{"formula": "Li2Pd6B", "sg": "P4/mmm, no. 123", "xc": "r2SCAN", "volume [Å³ per atom]": 14}
{"formula": "LiAg4F5", "sg": "I4", "xc": "r2SCAN+rVV10", "volume [Å³ per atom]": 12}
{"formula": "BaO3", "sg": "Aea2, no. 41", "xc": "r2SCANh", "volume [Å³ per atom]": 17}
{"formula": "SrFe12O19 (SrM)", "sg": "P63/mmc, no. 194", "xc": "r2SCAN+U", "volume [Å³ per atom]": 11, "lab value": "volume 10.39 Å³/atom (diffraction)"}
{"formula": "Sr2Cu(OH)6 (strontium hexahydroxocuprate(II))", "sg": "P21/c, no. 14", "xc": "r2SCAN+rVV10", "volume [Å³ per atom]": 9, "lab value": "volume 9.61 Å³/atom (296 K, diffraction)"}
{"formula": "YSc3O6", "sg": "P21/m, no. 11", "xc": "r2SCAN", "volume [Å³ per atom]": 12}
{"formula": "CeScSb", "sg": "I4/mmm", "xc": "r2SCAN", "volume [Å³ per atom]": 28}
{"formula": "LiUO2(PO4)·4H2O", "sg": "P4/n, no. 85", "xc": "r2SCAN+rVV10", "volume [Å³ per atom]": 10, "lab value": "volume 10.53 Å³/atom (diffraction)"}
{"formula": "Cu2AlS3", "sg": "Cc, no. 9", "xc": "r2SCAN", "volume [Å³ per atom]": 18}
{"formula": "CaLaCrTiO6", "sg": "Pc", "xc": "r2SCAN+U", "volume [Å³ per atom]": 12}
{"formula": "ordered SiTe0.5Se0.5", "sg": "R-3m, no. 166", "xc": "r2SCAN", "volume [Å³ per atom]": 22}
{"formula": "CsCu3O2", "sg": "P-3m1, no. 164", "xc": "r2SCAN", "volume [Å³ per atom]": 21, "lab value": "volume 21.65 Å³/atom (diffraction)"}
{"formula": "TmNiSn", "sg": "Pnma, no. 62", "xc": "r2SCAN", "volume [Å³ per atom]": 19}
{"formula": "Cu3Mo2O9", "sg": "Pnma, no. 62", "xc": "r2SCAN", "volume [Å³ per atom]": 14, "lab value": "volume 13.74 Å³/atom (diffraction)"}
{"formula": "SiNCl", "sg": "Pca21, no. 29", "xc": "r2SCAN", "volume [Å³ per atom]": 18}
{"formula": "Hf4TiC5", "sg": "R-3m", "xc": "r2SCAN", "volume [Å³ per atom]": 12}
{"formula": "CdInAlTe4", "sg": "I-4, no. 82", "xc": "r2SCAN", "volume [Å³ per atom]": 34}
{"formula": "Pd6Tl2B", "sg": "P4/mmm", "xc": "r2SCAN", "volume [Å³ per atom]": 16}
{"formula": "Fe2Mo3O12 (iron(III) molybdate)", "sg": "Pbcn, no. 60", "xc": "r2SCAN+U", "volume [Å³ per atom]": 17}
{"formula": "La2Pt8B", "sg": "Amm2, no. 38", "xc": "r2SCAN", "volume [Å³ per atom]": 18}
{"formula": "LuPt", "sg": "Pnma, no. 62", "xc": "r2SCAN", "volume [Å³ per atom]": 21}
{"formula": "Ca4ZrN4", "sg": "P-1, no. 2", "xc": "r2SCAN", "volume [Å³ per atom]": 17}
{"formula": "Zn2VO4", "sg": "Imma", "xc": "r2SCAN", "volume [Å³ per atom]": 11}
{"formula": "YNb2O5N", "sg": "P1, no. 1", "xc": "r2SCAN", "volume [Å³ per atom]": 12}